According to HSEsol, a sheet of BiSb3Se3STe2 has a calculated band gap of 1.2 eV. At the HSE06@PBE level, the InAlO3 (10-10) surface [P63/mmc] (thickness t = 5.7 Å) shows a calculated band gap of 3.2 eV. According to HSE06@PBE, the PbSiC2 (11-20) surface [P3m1] (thickness t = 6.8 Å) has a calculated band gap of 0.8 eV. At the DFT-PBEsol level, the (11-20) surface of MoAs [P63/mmc] (5.0 Å film) shows a calculated band gap of 0.0 eV. At the DFT (LDA) level, chalcopyrite GaCuSe2 [I-42d] shows a calculated band gap of 0.2 eV. When GaCuSe2 (I-42d) is measured, the band gap is 1.7 eV (experimental value quoted from Samanta). At the PBE+D3 level, a sheet of α-SnO (number of layers: 2) shows a calculated band gap of 1.0 eV. As measured, SnO (P4/nmm) has an optical gap of 4.2 eV (nanostructure, 1 layer, electron energy-loss onset). At the PBE+D3(BJ) level, the Cd3S2Se (11-20) surface [P3m1] (thickness t = 8.5 Å) shows a calculated band gap of 1.5 eV. According to HSE06@PBE, GeHfO4 [P63mc] has a calculated band gap of 6.3 eV.